First-principles data

Calculations on Ca-substituted polar orthorhombic Hf0.75Zr0.25O2 with Ca on 6.25% of cation sites and 3.12% of the O sites vacant to compensate it (relaxed lattice parameters and positions (zero stress), one Hf23Zr7Ca2O62 SQS, no configurational averaging) with LDA (remark: not checked against measurements) yield an a-axis lattice constant of 5.196 Å, a unit-cell edge b of 4.990 Å and a c-axis lattice parameter of 5.045 Å.

Calculations on aluminum-doped wurtzite ZnO (4.17% of the cation sites) with 2.08% compensating cation vacancies (relaxed lattice parameters and positions (zero stress), one Zn45Al2O48 SQS, no configurational averaging) with HSE06 (remark: not checked against measurements) yield an a-axis lattice constant of 3.242 Å and a c-axis lattice parameter of 5.206 Å.

With r²SCAN+rVV10, we obtain for layered hexagonal (held flat) ZnO with Na on 8.33% of the cation sites and Ga on 8.33% of the cation sites (stress-free, one quasi-random Zn40Na4Ga4O48 cell) (remark: not checked against measurements) an a-axis lattice constant of 3.443 Å and a c-axis lattice parameter of 4.404 Å.

Calculations on a TiO2/GeO2 superlattice (anatase structure, (100) orientation) (3 and 1 cation planes in turn, stress-free, space group Pmma, the ideal anatase cell's axes) with PBEsol (remark: not checked against measurements) yield an a-axis lattice constant of 3.731 Å, a cell parameter along the b axis of 3.771 Å, a c-axis lattice constant of 9.506 Å and a V/f.u. of 33.43 Å3.

With PBEsol, we obtain for sodium and indium co-doped ZnO, hexagonal BN-like polymorph with planarity enforced, 8.33% and 8.33% of cation sites respectively (relaxed lattice parameters and positions (zero stress), one Zn40Na4In4O48 SQS, no configurational averaging) (remark: not checked against measurements) an a-axis lattice constant of 3.473 Å and a c-axis lattice parameter of 4.499 Å.

Calculations on a rock-salt BaO supercell with 2 of its 16 Ba atoms replaced by Mg (single SQS, zero stress, space group Cm, pseudocubic a ≤ b ≤ c) with LDA (remark: not checked against measurements) yield an a-axis lattice constant of 5.368 Å, a cell parameter along the b axis of 5.368 Å, a c-axis lattice constant of 5.392 Å, a V/f.u. of 38.83 Å3 and a largest deviation of α, β or γ from 90° of 0.9 degrees.

With r²SCAN+rVV10, we obtain for zinc blende AlN with As on 2.08% of the anion sites (unstrained Al48N47As supercell) (remark: not checked against measurements) an a-axis lattice constant of 4.391 Å.

Calculations on zb-ZnO:Mn with Mn on 4.17% of cation sites (relaxed lattice parameters and positions (zero stress), one Zn46Mn2O48 SQS, no configurational averaging) with LDA (remark: not checked against measurements) yield an a-axis lattice constant of 4.496 Å.

Calculations on wurtzite GaN with Mg on 12.5% of the cation sites and Sn on 12.5% of the cation sites (stress-free, one quasi-random Ga36Mg6Sn6N48 cell) with PBEsol (remark: not checked against measurements) yield an a-axis lattice constant of 3.247 Å and a c-axis lattice parameter of 5.256 Å.

With PBEsol, we obtain for wurtzite-structure GaN containing 8.33 at.% calcium and 8.33 at.% silicon relative to total cations (film orientation (0001), 0% biaxial strain, Ga40Ca4Si4N48 simulation cell, one quasi-random structure) (remark: not checked against measurements) an a-axis lattice constant of 3.206 Å and a c-axis lattice parameter of 5.219 Å.

With LDA, we obtain for cubic rocksalt (B1) ZnO with 25% manganese substitution on the cation sublattice (relaxed lattice parameters and positions (zero stress), one Zn36Mn12O48 SQS, no configurational averaging) (remark: not checked against measurements) an a-axis lattice constant of 4.250 Å.

With LDA, we obtain for ZnO:La with compensating cation vacancies, layered hexagonal with the layers fixed flat, cation-site fractions 4.17% La and 2.08% vacant (relaxed lattice parameters and positions (zero stress), one Zn45La2O48 SQS, no configurational averaging) (remark: not checked against measurements) an a-axis lattice constant of 3.392 Å and a c-axis lattice parameter of 4.446 Å.

With r2SCAN, we obtain for rock salt AlN with In on 4.17% of the cation sites and Y on 4.17% of the cation sites (stress-free, one quasi-random Al44In2Y2N48 cell) (remark: not checked against measurements) an a-axis lattice constant of 4.121 Å.

With PBEsol, we obtain for Al3Sc (Pm-3m, #221) (L12 structure, under a constant hydrostatic tension of 2 GPa) a cell parameter a of 4.104 Å. In the lab, Al3Sc (L12 ordered cubic, Pm-3m) at ambient pressure shows a = 4.103 Å (300 K).

With LDA, we obtain for Lu-substituted polar orthorhombic HfO2 with Lu on 6.25% of cation sites and 1.56% of the O sites vacant to compensate it (film orientation (001), +2% biaxial strain, Hf30Lu2O63 simulation cell, one quasi-random structure) (remark: not checked against measurements) an a-axis lattice constant of 5.292 Å, a unit-cell edge b of 5.087 Å and a c-axis lattice parameter of 4.956 Å.

Calculations on Co-substituted ZnO in the layered hexagonal phase, kept flat, with Co at 4.17% cation-site occupancy (relaxed lattice parameters and positions (zero stress), one Zn46Co2O48 SQS, no configurational averaging) with r²SCAN+rVV10 (remark: not checked against measurements) yield an a-axis lattice constant of 3.413 Å and a c-axis lattice parameter of 4.441 Å.

Calculations on zb-ZnO:Ca with Ca on 16.7% of cation sites (relaxed lattice parameters and positions (zero stress), one Zn40Ca8O48 SQS, no configurational averaging) with r²SCAN+rVV10 (remark: not checked against measurements) yield an a-axis lattice constant of 4.634 Å.

With r²SCAN+rVV10, we obtain for Mg-substituted ZnS in the layered hexagonal phase, kept flat, with Mg at 8.33% cation-site occupancy (relaxed lattice parameters and positions (zero stress), one Zn44Mg4S48 SQS, no configurational averaging) (remark: not checked against measurements) an a-axis lattice constant of 3.966 Å and a c-axis lattice parameter of 5.764 Å.

Calculations on Zn0.67Mg0.33O:Zr with compensating cation vacancies, layered hexagonal with the layers fixed flat, cation-site fractions 2.08% Zr and 2.08% vacant (relaxed lattice parameters and positions (zero stress), one Zn30Mg16ZrO48 SQS, no configurational averaging) with PBEsol (remark: not checked against measurements) yield an a-axis lattice constant of 3.441 Å and a c-axis lattice parameter of 4.407 Å.

Calculations on wurtzite GaN with Zn on 12.5% of the cation sites and Ge on 12.5% of the cation sites (stress-free, one quasi-random Ga36Zn6Ge6N48 cell) with r2SCAN (remark: not checked against measurements) yield an a-axis lattice constant of 3.188 Å and a c-axis lattice parameter of 5.194 Å.

With LDA, we obtain for Zn0.67Mg0.33O:Ge with compensating cation vacancies, layered hexagonal with the layers fixed flat, cation-site fractions 4.17% Ge and 4.17% vacant (relaxed lattice parameters and positions (zero stress), one Zn28Mg16Ge2O48 SQS, no configurational averaging) (remark: not checked against measurements) an a-axis lattice constant of 3.403 Å and a c-axis lattice parameter of 4.281 Å.

With r2SCAN, we obtain for calcium and zirconium co-doped AlN, hexagonal BN-like polymorph with planarity enforced, 8.33% and 8.33% of cation sites respectively (pinned to the wurtzite polymorph's (0001) surface mesh, biaxial in-plane strain of -2%, cation disorder from a single Al40Ca4Zr4N48 SQS) (remark: not checked against measurements) an a-axis lattice constant of 3.146 Å and a c-axis lattice parameter of 4.778 Å.

With r2SCAN, we obtain for AlN:Be (layered hexagonal, planarity enforced, Be = 18.8% of cations, compensating V_N = 6.25% of N sites) (relaxed lattice parameters and positions (zero stress), one Al39Be9N45 SQS, no configurational averaging) (remark: not checked against measurements) an a-axis lattice constant of 3.270 Å and a c-axis lattice parameter of 4.083 Å.

Calculations on beryllium and silicon co-doped zinc blende GaN, 12.5 at.% Be and 12.5 at.% Si on the cation sublattice (relaxed lattice parameters and positions (zero stress), one Ga36Be6Si6N48 SQS, no configurational averaging) with PBEsol (remark: not checked against measurements) yield an a-axis lattice constant of 4.393 Å.